Computed values

At the PBEsol level, rock-salt SrSe (Fm-3m) (+6.75% shear strain between [001] and [110]) shows a polycrystalline shear modulus in the Voigt-Reuss-Hill approximation of 29.01 GPa, a VRH-averaged elastic modulus E of 71.76 GPa, an E(ε) − E(0) of 9.060 meV per atom, a shear component of the stress tensor of 1.447 GPa and a Poisson's ratio from the Hill-averaged bulk and shear moduli of 0.237.
According to PET-OMAD-S (machine-learned potential), hcp Ru (P63/mmc) (at 1.5 GPa) has a polycrystalline shear modulus in the Voigt-Reuss-Hill approximation of 194.8 GPa, a VRH-averaged elastic modulus E of 488.7 GPa, a single-crystal elastic constant C11 of 592.5 GPa, a single-crystal elastic constant C12 of 180.0 GPa, a single-crystal elastic constant C13 of 199.8 GPa and a single-crystal elastic constant C33 of 647.7 GPa. When Ru (P63/mmc) at ambient pressure is measured, the C13 is 168 GPa. When Ru (hcp, P63/mmc) at ambient pressure is measured, the shear modulus is 170 GPa (298 K, annealed), the Young's modulus is 432 GPa, the C12 is 187.8 GPa (single crystal, 298 K) and the C33 is 624.2 GPa. When Ru (hexagonal, P63/mmc) at ambient pressure is measured, the C11 is 563 GPa (single crystal, 298 K).
At the GFN1-xTB (tight binding) level, Al4PAs3 (No. 121) shows a polycrystalline shear modulus in the Voigt-Reuss-Hill approximation of 30.71 GPa, a VRH-averaged elastic modulus E of 80.12 GPa, a single-crystal elastic constant C11 of 94.76 GPa, a single-crystal elastic constant C12 of 55.23 GPa, a single-crystal elastic constant C13 of 55.46 GPa and a single-crystal elastic constant C33 of 93.65 GPa.
At the PET-OMAD-S (machine-learned potential) level, Na4I3Cl (No. 221) shows a polycrystalline shear modulus in the Voigt-Reuss-Hill approximation of 9.75 GPa, a VRH-averaged elastic modulus E of 24.71 GPa, a maximum phonon frequency at Γ (simulation cell) of 151.4 cm^-1, a Poisson's ratio from the Hill-averaged bulk and shear moduli of 0.267, a polycrystalline longitudinal elastic wave velocity v_l of 2.983 km s⁻¹ and a transverse elastic wave velocity in the polycrystal of 1.682 km s⁻¹.
According to PBEsol, B2NAs (No. 115) (-1% (100) biaxial strain) has a polycrystalline shear modulus in the Voigt-Reuss-Hill approximation of 179.4 GPa, a VRH-averaged elastic modulus E of 422.9 GPa, an E(ε) − E(0) of 3.140 meV per atom, an average in-plane normal stress (+ tensile, − compressive) of -5.263 GPa, a Poisson's ratio from the Hill-averaged bulk and shear moduli of 0.179 and a polycrystalline longitudinal elastic wave velocity v_l of 9.649 km s⁻¹.
According to PBEsol, chalcopyrite copper aluminium ditelluride has a polycrystalline shear modulus in the Voigt-Reuss-Hill approximation of 25.33 GPa, a VRH-averaged elastic modulus E of 66.30 GPa, a single-crystal elastic constant C11 of 79.61 GPa, a single-crystal elastic constant C12 of 46.33 GPa and a single-crystal elastic constant C13 of 46.98 GPa.
At the PET-OMAD-S (machine-learned potential) level, RbLaS2 (No. 166) shows a polycrystalline shear modulus in the Voigt-Reuss-Hill approximation of 18.10 GPa, a VRH-averaged elastic modulus E of 45.83 GPa, a single-crystal elastic constant C11 of 63.10 GPa, a single-crystal elastic constant C12 of 25.54 GPa, a single-crystal elastic constant C13 of 15.81 GPa and a single-crystal elastic constant C33 of 55.52 GPa.
At the PET-MAD-S 1.6 (machine-learned potential) level, Hf2WCN2 (No. 156) shows a polycrystalline shear modulus in the Voigt-Reuss-Hill approximation of 179.9 GPa, a VRH-averaged elastic modulus E of 442.8 GPa, a single-crystal elastic constant C11 of 531.4 GPa, a single-crystal elastic constant C12 of 146.2 GPa, a single-crystal elastic constant C13 of 116.3 GPa and a single-crystal elastic constant C33 of 647.6 GPa.
At the PBEsol level, B2NP (No. 156) (uniaxial [1-100] strain of +0.8%) shows a polycrystalline shear modulus in the Voigt-Reuss-Hill approximation of 188.9 GPa, a VRH-averaged elastic modulus E of 440.2 GPa, an E(ε) − E(0) of 0.726 meV per atom, an applied uniaxial stress (σ > 0 for tension) of 3.386 GPa, a Poisson's ratio from the Hill-averaged bulk and shear moduli of 0.166 and a polycrystalline longitudinal elastic wave velocity v_l of 12.21 km s⁻¹.
According to LDA, SrCaTe2 (No. 123) has a polycrystalline shear modulus in the Voigt-Reuss-Hill approximation of 25.05 GPa, a VRH-averaged elastic modulus E of 62.53 GPa, a maximum phonon frequency at Γ (simulation cell) of 154.8 cm^-1, a SrTe–CaTe mixing energy (Fm-3m endmembers as reference) of 22.68 meV per atom, a Poisson's ratio from the Hill-averaged bulk and shear moduli of 0.248 and a polycrystalline longitudinal elastic wave velocity v_l of 3.921 km s⁻¹.
At the r2SCAN level, Ta2NbN3 (No. 174) shows a polycrystalline shear modulus in the Voigt-Reuss-Hill approximation of 191.3 GPa, a VRH-averaged elastic modulus E of 476.8 GPa, a single-crystal elastic constant C11 of 546.0 GPa, a single-crystal elastic constant C12 of 215.8 GPa, a single-crystal elastic constant C13 of 155.4 GPa and a single-crystal elastic constant C33 of 677.2 GPa.
According to PBEsol, Na4Cl3F (No. 221) has a polycrystalline shear modulus in the Voigt-Reuss-Hill approximation of 16.87 GPa, a VRH-averaged elastic modulus E of 42.21 GPa, a maximum phonon frequency at Γ (simulation cell) of 229.9 cm^-1, a Poisson's ratio from the Hill-averaged bulk and shear moduli of 0.251, a polycrystalline longitudinal elastic wave velocity v_l of 4.765 km s⁻¹ and a transverse elastic wave velocity in the polycrystal of 2.748 km s⁻¹.
At the PBEsol level, antifluorite Na2Se (Fm-3m) shows a polycrystalline shear modulus in the Voigt-Reuss-Hill approximation of 15.15 GPa, a VRH-averaged elastic modulus E of 37.83 GPa, a single-crystal elastic constant C11 of 45.58 GPa, a single-crystal elastic constant C12 of 14.82 GPa, a single-crystal elastic constant C44 of 15.00 GPa and a maximum phonon frequency at Γ (simulation cell) of 224.6 cm^-1.
According to MACE-MPA-0 (machine-learned potential), Ag3Cu3Sn2 (No. 187) has a polycrystalline shear modulus in the Voigt-Reuss-Hill approximation of 22.39 GPa, a VRH-averaged elastic modulus E of 61.27 GPa, a single-crystal elastic constant C11 of 97.07 GPa, a single-crystal elastic constant C12 of 62.08 GPa, a single-crystal elastic constant C13 of 65.14 GPa and a single-crystal elastic constant C33 of 127.0 GPa.
According to PET-OMAD-S (machine-learned potential), rock-salt zirconium(IV) carbide (No. 225) (P = 4 GPa) has a polycrystalline shear modulus in the Voigt-Reuss-Hill approximation of 144.1 GPa, a VRH-averaged elastic modulus E of 357.4 GPa, a single-crystal elastic constant C11 of 512.4 GPa, a single-crystal elastic constant C12 of 87.82 GPa, a single-crystal elastic constant C44 of 110.6 GPa and a Poisson's ratio from the Hill-averaged bulk and shear moduli of 0.240. Measurements on ZrC (Fm-3m) at ambient pressure find a shear modulus of 173 GPa (298 K), a Young's modulus of 400 GPa (ceramic, typical value) and a Poisson's ratio of 0.19 (298 K). Measurements on ZrC (cubic, Fm-3m) at ambient pressure find a C44 of 159.3 GPa (single crystal, 298 K). Measurements on ZrC (rock salt, Fm-3m) at ambient pressure find a C11 of 472 GPa (single crystal) and a C12 of 98.7 GPa (single crystal).
At the PBEsol level, Al2PAs (P-4m2) shows a polycrystalline shear modulus in the Voigt-Reuss-Hill approximation of 42.46 GPa, a VRH-averaged elastic modulus E of 108.1 GPa, a single-crystal elastic constant C11 of 144.9 GPa, a single-crystal elastic constant C12 of 33.65 GPa and a single-crystal elastic constant C13 of 60.24 GPa.
According to PBEsol, Rb2BrCl (P4/mmm) has a polycrystalline shear modulus in the Voigt-Reuss-Hill approximation of 7.58 GPa, a VRH-averaged elastic modulus E of 19.49 GPa, a maximum phonon frequency at Γ (simulation cell) of 105.6 cm^-1, a RbCl–RbBr mixing energy (Fm-3m endmembers as reference) of 8.440 meV per atom, a Poisson's ratio from the Hill-averaged bulk and shear moduli of 0.285 and a polycrystalline longitudinal elastic wave velocity v_l of 2.829 km s⁻¹.
According to PET-OMAD-S (machine-learned potential), IrRh (No. 123) has a polycrystalline shear modulus in the Voigt-Reuss-Hill approximation of 216.7 GPa, a VRH-averaged elastic modulus E of 534.6 GPa, a maximum phonon frequency at Γ (simulation cell) of 223.2 cm^-1, an alloy formation energy referenced to the Fm-3m phases of iridium and rhodium of -11.38 meV per atom, a Poisson's ratio from the Hill-averaged bulk and shear moduli of 0.234 and a polycrystalline longitudinal elastic wave velocity v_l of 5.917 km s⁻¹.
At the PET-OMat-S (machine-learned potential) level, WTaCSi (Pmm2) shows a polycrystalline shear modulus in the Voigt-Reuss-Hill approximation of 95.06 GPa, a VRH-averaged elastic modulus E of 249.9 GPa, a Poisson's ratio from the Hill-averaged bulk and shear moduli of 0.314, a polycrystalline longitudinal elastic wave velocity v_l of 5.359 km s⁻¹, a transverse elastic wave velocity in the polycrystal of 2.789 km s⁻¹ and a Debye temperature Θ_D from the average sound velocity of 387.8 K.
According to PET-OMAD-S (machine-learned potential), MgCNi3 (No. 221) has a polycrystalline shear modulus in the Voigt-Reuss-Hill approximation of 74.23 GPa, a VRH-averaged elastic modulus E of 196.3 GPa, a single-crystal elastic constant C11 of 352.4 GPa, a single-crystal elastic constant C12 of 99.49 GPa, a single-crystal elastic constant C44 of 51.19 GPa and a Poisson's ratio from the Hill-averaged bulk and shear moduli of 0.322.
At the PBEsol level, In2AlN3 (No. 164) shows a polycrystalline shear modulus in the Voigt-Reuss-Hill approximation of 117.1 GPa, a VRH-averaged elastic modulus E of 294.3 GPa, a single-crystal elastic constant C11 of 365.7 GPa, a single-crystal elastic constant C12 of 136.5 GPa and a single-crystal elastic constant C13 of 96.94 GPa.
According to PBEsol, Mg3Sb2 (trimagnesium diantimonide) (No. 164) has a polycrystalline shear modulus in the Voigt-Reuss-Hill approximation of 19.26 GPa, a VRH-averaged elastic modulus E of 50.60 GPa, a single-crystal elastic constant C11 of 75.87 GPa, a single-crystal elastic constant C12 of 39.57 GPa, a single-crystal elastic constant C13 of 24.06 GPa and a single-crystal elastic constant C33 of 81.61 GPa. As measured, Mg3Sb2 (P-3m1) has a shear modulus of 15.7 GPa (resonant ultrasound spectroscopy) and a Young's modulus of 41 GPa (approximate value).
At the PBEsol level, KAgBr2 (No. 123) shows a polycrystalline shear modulus in the Voigt-Reuss-Hill approximation of 9.98 GPa, a VRH-averaged elastic modulus E of 26.76 GPa, a maximum phonon frequency at Γ (simulation cell) of 199.3 cm^-1, a Poisson's ratio from the Hill-averaged bulk and shear moduli of 0.341, a polycrystalline longitudinal elastic wave velocity v_l of 3.014 km s⁻¹ and a transverse elastic wave velocity in the polycrystal of 1.480 km s⁻¹.
At the PBEsol level, rock-salt SrTe (Fm-3m) shows a polycrystalline shear modulus in the Voigt-Reuss-Hill approximation of 21.92 GPa, a VRH-averaged elastic modulus E of 54.61 GPa, a single-crystal elastic constant C11 of 86.61 GPa, a single-crystal elastic constant C12 of 10.35 GPa and a single-crystal elastic constant C44 of 14.87 GPa.